DFT results

r2SCAN predicts that the (10-10) surface of hafnium titanium carbide HfTi2C3 in P-3m1 (8.2 Å thick) has a near-Fermi-level density of states (DOS, window half-width ≈ 0.2 eV) of 0.575 states/eV per atom.

HSE06 gives ordered Hf0.5Ti0.5O2 in Pc a computed lowest direct bandgap of 5.116 eV.

PBEsol predicts that ordered Al0.5In0.5N in P-4m2 has a Voigt–Reuss–Hill shear modulus of 78.44 GPa, an aggregate Young's modulus Y (VRH) of 203.3 GPa, an energy of mixing ΔE_mix (reference states: AlN and InN, both in space group F-43m) of 52.68 meV/atom, a Hill-averaged Poisson ratio of 0.296, a longitudinal sound speed in the polycrystalline material of 7.000 km/s and a S-wave velocity of the polycrystalline material of 3.769 km/s.

PBEsol predicts that a neutral P interstitial in CuAu-ordered Ga2PAs in P-4m2 (32-atom cell) has a maximum change in position of a host atom of 1.093 Å.

MACE-MPA-0 (machine-learned potential) predicts that WN in P63mc has a cell volume per atom of 12.0 Å3/atom. As measured, WN (P-6m2) has a volume of 10.23 Å³/atom (diffraction).

r²SCAN+D3(BJ) predicts that a 2D form of NbSnS3Se in Cm (layer count 1) has a near-Fermi-level density of states (DOS, window half-width ≈ 0.2 eV) of 0.176 states/eV per atom.

PBEsol predicts that a neutral Te_Mo center (site 4 of 4) in ordered MoSe1.75Te0.25 in P3m1 (supercell size: 48 atoms, reference: pure elements) (remark: doubtful: it includes the strain energy of another functional's geometry) has an E_form of 5.19 eV.

rev-vdW-DF2 gives a 2D form of 3R-NbSe2 (layer count 1) an E_vac − E_F of 5.73 eV. Experiment gives NbSe2 (P63/mmc) a work function of 5.9 eV.

rev-vdW-DF2 gives a 2D form of orthorhombic GeS in Pnma (N = 4 layers) an electron affinity (EA) of 3.80 eV. When GeS (Pnma) is measured, the electron affinity is 4.11 eV (photoemission ionisation energy minus band gap).

PBE predicts that a neutral v_F center in matlockite-type BaFBr (simulation box of 24 atoms) has a maximum local spin moment of 0.284 Bohr magnetons.

r²SCAN+SOC gives Pt3PdSi4 in Pm a near-Fermi-level density of states (DOS, window half-width ≈ 0.4 eV) of 0.255 states/eV per atom.

PBE gives alpha-quartz SiO2 in P3221 a cell volume per atom of 13.4 Å3/atom. In experiments on SiO2 (P3221), the volume is 12.58 Å³/atom (diffraction).

PBEsol gives Na2MoO4 in Fd-3m an average electronic part of the relative permittivity of 2.940, an isotropically averaged refractive index n(λ → ∞) of 1.715 and a birefringence (n_e − n_o) of 0.000. In the lab, Na2MoO4 (Fd-3m) shows a refractive index of 1.714.

r2SCAN gives the (0 1 0) surface of CdBiS2Br in C2/m (4.0 Å thick) a mean NN distance of 2.580 Å, a z_max − z_min of the slab's atomic positions of 3.106 Å and a minimum distance between any two atoms of 2.541 Å.

HSE06@PBE gives a neutral Se vacancy (site 3 of 3) in WMoSSe3 in Pmn21 (24-atom cell) a computed largest energy gap near the Fermi level of 0.767 eV and a computed HOMO-LUMO gap of 0.767 eV.

LAK predicts that S substituting for P in a sheet of AgBiPCl (under +1% of biaxial strain in its plane, 25% S) has a computed largest energy gap near the Fermi level of 0.204 eV and a computed HOMO-LUMO gap of 0.054 eV.

PBEsol predicts that the (1 0 0) surface of ordered Ga0.4Al0.6Sb in C2 (9.7 Å thick) has a mean NN distance of 2.682 Å, a z_max − z_min of the slab's atomic positions of 8.439 Å and a minimum distance between any two atoms of 2.640 Å.

SCAN predicts that the (11-20) surface of Cd3Zn2S3Se2 in R3m (4.1 Å film) has an ionization energy of 6.14 eV.

PBEsol gives Sc substituting for Mo in BaMoO3 in Cmmm (under +2% of biaxial strain in the (110) plane (on the ordered crystal's own axes), 16.7% Sc) a near-Fermi-level density of states (DOS, window half-width ≈ 0.4 eV) of 0.339 states/eV per atom.

LDA predicts that the (1 1 0) surface of calcium boride CaB6 in Pm-3m (8.8 Å thick) (remark: doubtful: it includes the strain energy of another functional's geometry) has a surface energy σ of 3.23 J/m2.

PET-MAD-S 1.6 (machine-learned potential) gives TiTaRu2 intermetallic in P4/mmm a cell volume per atom of 15.3 Å3/atom.

PBEsol gives NiCuSe2S2 in P2/m a cell volume per atom of 16.7 Å3/atom.

PET-OMAD-S+D3(BJ) (machine-learned potential) predicts that WMo2S3Se3 in Cm has a formation energy per atom of -0.86 eV per atom.

PBEsol+D3(BJ) gives the (1 1 0) surface of LiAg2Cd intermetallic in Fm-3m (9.1 Å thick) a computed E_g of 0.00 eV.